Calculated properties

Mg2La4TlGaN2 (I4/mmm) by DFT-PBEsol => calculated energy band gap 0.00 eV
NbWMo2 (Imm2) by DFT (LDA) => calculated energy band gap 0.00 eV
tetragonal MgGa<sub>2</sub>SiN<sub>4</sub> (#121) by GLLB-SC => calculated energy band gap 4.62 eV
orthorhombic Gd<sub>4</sub>P<sub>3</sub>Sb (#65) by DFT-PBEsol => calculated energy band gap 0.00 eV
hexagonal-diamond germanium (#194), biaxial ε<sub>∥</sub> = +1.6%, (0001) plane by MS-PBEl => calculated energy band gap 0.00 eV
tetragonal Zr<sub>2</sub>As<sub>2</sub>S (#139) by HSE12 => calculated energy band gap 0.00 eV
trigonal CTiV (#164), superlattice, 2/2 stacking by TM => calculated energy band gap 0.00 eV
InGaN2 (R-3m) by hybrid DFT (HSE06) => calculated energy band gap 1.70 eV; vs measured: In0.5Ga0.5N (alloy, wurtzite, P63mc): band gap 1.75 eV (film, 295 K, optical absorption)